Simulation summary

1. Nb2VCr [C2]: vdW-DF2 mean atomic volume 16.2 Å3/atom
2. cubic perovskite BaNbO3 [Pm-3m]: PBEsol mean atomic volume 13.5 Å3/atom [experiment: volume 13.18 Å³/atom (diffraction)]
3. Cd3AlGa2Bi3Te3 [Cm]: SevenNet-l3i5 (machine-learned potential) mean atomic volume 35.0 Å3/atom
4. InAu2SbBi2 [Cm]: r2SCAN (remark: doubtful: it relaxed to a cell whose proportions differ from the given one's by over 8%) mean atomic volume 27.2 Å3/atom
5. Ag8Cu [C2/m]: SevenNet-0 (machine-learned potential) mean atomic volume 17.4 Å3/atom
6. CdZn2O3 [Fmmm]: PBEsol (remark: doubtful: it relaxed to a cell whose proportions differ from the given one's by over 8%) mean atomic volume 11.0 Å3/atom
7. ThCr2Si2-type BaRh2As2 [I4/mmm]: r2SCAN mean atomic volume 21.4 Å3/atom
8. CoGa2 [Cmcm]: r2SCAN mean atomic volume 13.4 Å3/atom
9. Cs2CaZn2S4 [C2/m]: r2SCAN mean atomic volume 26.7 Å3/atom
10. Rh2Pd13 [P-1]: SevenNet-l3i5 (machine-learned potential) mean atomic volume 15.3 Å3/atom
11. Co8AlB3 [P422]: r2SCAN mean atomic volume 9.4 Å3/atom
12. In2SbBi [I-42d]: r2SCAN mean atomic volume 36.9 Å3/atom
13. CsThS2F [P21/m]: PBEsol mean atomic volume 30.7 Å3/atom
14. copper germanium sulphide (Cu2GeS3) [Imm2]: MACE-MPA-0 (machine-learned potential) mean atomic volume 18.7 Å3/atom
15. V6Co5Ir [Immm]: PBEsol mean atomic volume 12.0 Å3/atom
16. aluminium diboride (AlB2) [P6/mmm]: PBEsol mean atomic volume 8.4 Å3/atom